DFT results

r2SCAN+rVV10 predicts that diindium selenide (In2Se) (space group P-3m1) has an electronic density of states near the Fermi level (within about 0.2 eV) of 0.296 states/eV per atom. LDA predicts that CoMn (space group P3m1) (+1.2% biaxial strain in the (10-10) plane) has an electronic density of states near the Fermi level (within about 0.2 eV) of 1.588 states/eV per atom, a Fermi-surface average of vF of 2.236 10⁵ m/s, a spin polarization near the Fermi level of -1.25 % and a max. atomic spin moment ms of 0.953 Bohr magnetons. r²SCAN gives titanium manganese indium carbide (TiMnInC) (space group P6_3mc) an electronic density of states near the Fermi level (within about 0.2 eV) of 0.426 states/eV per atom, a spin polarization near the Fermi level of 18.16 %, a GH of 87.26 GPa, a Hill Young's modulus EH of 203.1 GPa, an elastic stiffness c11 of 231.3 GPa and an elastic stiffness c12 of 46.96 GPa. vdW-DF-cx predicts that niobium telluride (Nb5Te2) (space group I4/mmm) ((001)-plane biaxial strain: -1%) has an electronic density of states near the Fermi level (within about 0.2 eV) of 0.847 states/eV per atom. MS2 predicts that La2Ni3 (space group Cmce) has an electronic density of states near the Fermi level (within about 0.2 eV) of 0.812 states/eV per atom. HSE03 predicts that LaAg2Pb2 (space group I4/mmm) has an electronic density of states near the Fermi level (within about 0.2 eV) of 0.233 states/eV per atom. LDA gives Co3Ni intermetallic (space group P-6m2) ((0001)-plane biaxial strain: +1%) an electronic density of states near the Fermi level (within about 0.2 eV) of 0.998 states/eV per atom, a Fermi-surface average of vF of 2.937 10⁵ m/s, a spin polarization near the Fermi level of -61.45 %, a max. atomic spin moment ms of 1.535 Bohr magnetons, an energy relative to the unstrained structure of 3.049 meV per atom and an average in-plane stress (tensile positive) of 4.750 GPa. WC gives L12 TiAl3 (space group Pm-3m) an electronic density of states near the Fermi level (within about 0.2 eV) of 0.589 states/eV per atom and a Fermi-surface average of vF of 5.232 10⁵ m/s. r2SCAN+D4 predicts that In3AlP4 (space group R-3m) (+3% uniaxial strain along [0001]) (remark: doubtful) has an electronic density of states near the Fermi level (within about 0.2 eV) of 0.457 states/eV per atom. r2SCAN+rVV10 gives HfNbMoS6 (space group R3) (remark: not the ground state) an electronic density of states near the Fermi level (within about 0.2 eV) of 0.244 states/eV per atom, a spin polarization near the Fermi level of 25.51 % and a max. atomic spin moment ms of 1.738 Bohr magnetons. HSE06 predicts that β-uranium disilicide ((10-10)-plane biaxial strain: +2%) has an electronic density of states near the Fermi level (within about 0.2 eV) of 0.481 states/eV per atom, a spin polarization near the Fermi level of 20.29 %, a max. atomic spin moment ms of 1.927 Bohr magnetons, an energy relative to the unstrained structure of -59.19 meV per atom and an average in-plane stress (tensile positive) of 2.765 GPa. optB88-vdW gives Sr2PtZn3Ga4 intermetallic (space group P-4m2) an electronic density of states near the Fermi level (within about 0.2 eV) of 0.461 states/eV per atom. GGA-PBEsol gives Ir2PtNi (space group Pmm2) an electronic density of states near the Fermi level (within about 0.2 eV) of 1.170 states/eV per atom, a Fermi-surface average of vF of 3.230 10⁵ m/s, a GH of 150.4 GPa, a Hill Young's modulus EH of 389.8 GPa, an E − E(I-4m2) of -4.99 meV per atom and a Poisson's ratio (Hill) of 0.296. HSEsol+SOC predicts that La2Cu3Al4Ge (space group P-4m2) has an electronic density of states near the Fermi level (within about 0.2 eV) of 0.317 states/eV per atom. MS1 gives TiNbCo5Ni intermetallic (space group Pmm2) (cell parameters taken from TiNbCo5Al) (remark: doubtful: the cells may be in different spin or electronic states, so their differences needn't come from the stated change) an electronic density of states near the Fermi level (within about 0.2 eV) of 0.344 states/eV per atom. Experimentally, LaFeO3 (Pnma) has an ordered moment of 4.4 μB (for Fe, at 110 K, by neutron diffraction, on a polycrystal). LDA gives lanthanum iron oxide (LaFeO3) (space group P4/mbm) an electronic density of states near the Fermi level (within about 0.2 eV) of 0.698 states/eV per atom, a spin polarization near the Fermi level of -58.53 % and a max. atomic spin moment ms of 2.650 Bohr magnetons. r2SCAN+rVV10 predicts that potassium tetrafluoroaurate(III) (KAuF4) (space group P4/mmm) has an electronic density of states near the Fermi level (within about 0.2 eV) of 0.155 states/eV per atom. r²SCAN gives Ti2N2Se (space group P-3m1) (cell parameters taken from Ti2N2S) an electronic density of states near the Fermi level (within about 0.2 eV) of 0.090 states/eV per atom, a GH of 94.62 GPa, a Hill Young's modulus EH of 247.2 GPa, an elastic stiffness c11 of 322.8 GPa, an elastic stiffness c12 of 180.7 GPa and an elastic stiffness c13 of 141.8 GPa. SCAN+rVV10 gives neptunium iron silicide (NpFe2Si2) (space group I4/mmm) (+4.5% (001) biaxial strain, out-of-plane dimension fixed) (remark: doubtful) an electronic density of states near the Fermi level (within about 0.2 eV) of 1.058 states/eV per atom, a spin polarization near the Fermi level of -53.47 % and a max. atomic spin moment ms of 3.511 Bohr magnetons. MVS gives lead erbium niobium oxide (Pb2ErNbO6) (space group Fm-3m) an electronic density of states near the Fermi level (within about 0.2 eV) of 0.808 states/eV per atom, a spin polarization near the Fermi level of -98.99 % and a max. atomic spin moment ms of 3.706 Bohr magnetons. GGA-PBEsol gives yttrium scandium telluride (YScTe) (space group P4/nmm) an electronic density of states near the Fermi level (within about 0.2 eV) of 0.915 states/eV per atom, a GH of 37.06 GPa, a Hill Young's modulus EH of 95.50 GPa, an elastic stiffness c11 of 103.5 GPa, an elastic stiffness c12 of 68.70 GPa and an elastic stiffness c13 of 51.54 GPa. OFR2 predicts that MgLi5 intermetallic (space group P-62m) has an electronic density of states near the Fermi level (within about 0.2 eV) of 0.440 states/eV per atom. r²SCAN gives titanium molybdenum sulfide (TiMoS4) (space group P-6m2) an electronic density of states near the Fermi level (within about 0.2 eV) of 0.274 states/eV per atom. N12 gives Zr2CrAg intermetallic (space group P4/mmm) an electronic density of states near the Fermi level (within about 0.2 eV) of 1.049 states/eV per atom and a Fermi-surface average of vF of 2.906 10⁵ m/s.